pyrite-type germanium oxide
functional: AMSET (on r2SCAN's bands)
photodiode electron mobility μn: 554.2 cm²/Vs
photodiode hole mobility μh: 10.8 cm²/Vs

pseudobrookite-type cobalt dititanate
functional: harmonic phonons (r2SCAN+U, with PBEsol+U's Born charges)
lowest optical phonon frequency at Γ from r2SCAN+U (negative if imaginary): 105 cm^-1
centroid of the r2SCAN+U phonon DOS: 376.8 cm^-1
r2SCAN+U ZPE: 70.1 meV per atom
r2SCAN+U wavenumber of the highest phonon mode: 859 cm^-1

monoclinic hafnium tin oxide (HfSnO4) (P2/c, no. 13), temperature: 600, bands: hse06, carriers: electrons, doping: 19
functional: strained cells' levels (r2SCAN, without spin-orbit coupling)
electron deformation potential: 7.1 eV

monazite-type praseodymium vanadate
functional: DD-r2SCANH
remark: 4f levels left out
computed band gap: 6.06 eV
experiment: PrVO4 (I41/amd): band gap 3.06 eV (optical absorption)

orthorhombic yttrium platinum silicide (Y4Pt3Si) (Pmm2, no. 25)
functional: Eliashberg theory (on r2SCAN's linear response, with PBEsol's spin-orbit correction)
linear specific heat coefficient γel (r2SCAN, incl. any SOC correction): 16.05 mJ/(mol K²)
r2SCAN superconducting critical temperature from the anisotropic Eliashberg equations with any spin–orbit coupling (SOC) correction applied: 0.3 K
electron-phonon coupling constant λ: 0.41
superconducting transition temperature from isotropic Eliashberg theory: 0.2 K
r2SCAN London penetration depth λL in the clean limit, including any SOC correction: 73 nm
clean-limit coherence length (r2SCAN, with any SOC correction): 1686 nm

orthorhombic intermetallic TaWMo (Fmm2, no. 42)
functional: r2SCAN meta-GGA
D_calc: 15.57 g/cm^3
energy relative to competing phases: 82 meV per atom
atomisation energy per atom: 7.25 eV per atom
DOS at the Fermi level: 0.45 per eV per atom

Fe8Si (I4/mmm), (301) surface
functional: r2SCAN meta-GGA
work function φ: 4.78 eV

Pb2V3O9 (Cc)
functional: r2SCAN+U
volume: 13.7 Å³/atom
experiment: Pb2V3O9 (P1): volume 13.55 Å³/atom (293 K, diffraction)

HP-bismuth trioxide
functional: r2SCAN meta-GGA
shear modulus G: 33 GPa
E-modulus: 78 GPa
experiment: Bi2O3 (β (tetragonal)): Young's modulus 90 GPa (490 nm film on fused quartz, (021) oriented, nanoindentation)

Ca2VCl6 (C2/m)
functional: r2SCAN+U+rVV10
remark: the magnetic order is undecided
largest atomic magnetic moment: 2.52 Bohr magnetons
saturation magnetisation μ_0M_s: 0.15 T
energy by which FM order is favored over the best competing order: 0.0 meV per magnetic atom

alpha-manganese(II) molybdate, carriers: electrons
functional: HSE06 with spin-orbit coupling where it matters, over all directions
remark: without spin-orbit coupling
CBM effective mass: 4.56 mₑ

tetragonal magnesium beryllium tin phosphide (MgBeSn2P4) (I-4, no. 82)
functional: full matrix elements in PBEsol, on HSE06's bands
mobility of holes computed using the full matrix elements: 190 cm²/Vs

tetragonal silver indium gallium telluride (Ag2InGaTe4) (I-4, no. 82)
functional: AMSET without the carriers' screening of phonons (r2SCAN's bands fitted to HSE06's, with spin-orbit coupling)
AMSET-predicted Seebeck coefficient α at 900 K for 10¹⁹ cm⁻³ electron doping: -159 μV K⁻¹
electron POP scattering rate at 900 K (undoped crystal): 44.9 per ps
relative contribution of polar optical phonons to electron scattering in the pure crystal at 900 K: 89 %
AMSET n-type conductivity at 900 K for n = 10¹⁹ cm⁻³: 269 S/cm

β-uranium disilicide(20-21) surface
functional: r2SCAN meta-GGA
work function φ: 3.98 eV
experiment: USi2 (phase not stated): work function 3 eV (thermionic emission)

CuAu-ordered GaAlAs2(210) surface
functional: r2SCAN meta-GGA
surface formation energy: 0.99 J/m^2

tetragonal silver cadmium gallium telluride (AgCd2GaTe4) (I-42m, no. 121)
functional: Boltzmann equation in r2SCAN+rVV10
fraction of the phonon thermal conductivity carried by interband tunneling at 300 K (r2SCAN BTE): 4.00 %
ratio of κL in the most conductive direction to that in the least conductive at 300 K (Boltzmann transport, r²SCAN): 1.03
300 K lattice thermal conductivity (LTC) in the lowest-κ direction from r2SCAN Boltzmann transport calculations: 2.04 W m⁻¹ K⁻¹
mean phonon Γ/ω at 300 K (r2SCAN BTE): 3.00 %
κl,avg (300 K, phonon BTE, r2SCAN): 2.06 W m⁻¹ K⁻¹
mean phonon thermal conductivity κph at 300 K and 20 nm grain size calculated using r2SCAN with van der Waals corrections: 0.708 W m⁻¹ K⁻¹

Gd4AsSe3 (R-3m)
functional: r2SCAN meta-GGA
D_calc: 7.83 g/cm^3
energy relative to competing phases: 8 meV per atom
atomisation energy per atom: 5.31 eV per atom
DOS at the Fermi level: 0.51 per eV per atom

orthorhombic magnesium cadmium selenide (MgCdSe2) (Pna21, no. 33), temperature: 900, bands: hse06, carriers: electrons, doping: 19
functional: phonons at Γ and the response to a field (r2SCAN)
static dielectric constant used in AMSET: 8.1
polar phonon effective energy ħω_eff: 29 meV

cubic Ba2HoNbO6 (barium holmium niobate) (Fm-3m, no. 225)
functional: r2SCAN meta-GGA
D_calc: 6.94 g/cm^3
energy relative to competing phases: -72 meV per atom

cubic intermetallic V3Sn (Pm-3n, no. 223)
functional: r2SCAN meta-GGA
D_calc: 7.10 g/cm^3
energy relative to competing phases: -17 meV per atom
atomisation energy per atom: 4.47 eV per atom
DOS at the Fermi level: 0.18 per eV per atom

monoclinic magnesium vanadium oxide (Mg5VO6) (C2/m, no. 12)
functional: r2SCAN+U
Λ50 (r2SCAN+U phonon BTE, 300 K): 66.0 nm
relative weight of four-phonon processes in the scattering of heat-conducting phonons at 300 K (r2SCAN+U Boltzmann transport): 6.3 %

monoclinic SnO(SeO4) (C2/c, no. 15), gap: G0W0
functional: the Bethe-Salpeter equation (on r2SCAN's bands)
lowest singlet exciton binding energy from the Bethe–Salpeter equation: 0.578 eV
first bright exciton energy above S1: 356 meV
offset above S1 of the lowest singlet exciton that is not optically dark: 356 meV
total oscillator strength of the first bright excitonic transition: 0.64 per nm³
first bright exciton's oscillator strength in its most strongly absorbed polarisation: 1.9 per nm³
ΔEST: 157.0 meV

monoclinic Cu2CdSnSe3S (Cm, no. 8)
functional: HSE06 hybrid DFT
computed band gap: 0.76 eV

Cr2TeO6 (P42/mnm)
functional: r2SCAN+U
largest atomic magnetic moment: 2.40 Bohr magnetons
saturation magnetisation μ_0M_s: 0.00 T
energy by which FM order is favored over the best competing order: -25 meV per magnetic atom
experiment: ordered moment 2.45 μB (powder, for Cr, 4.2 K, neutron diffraction)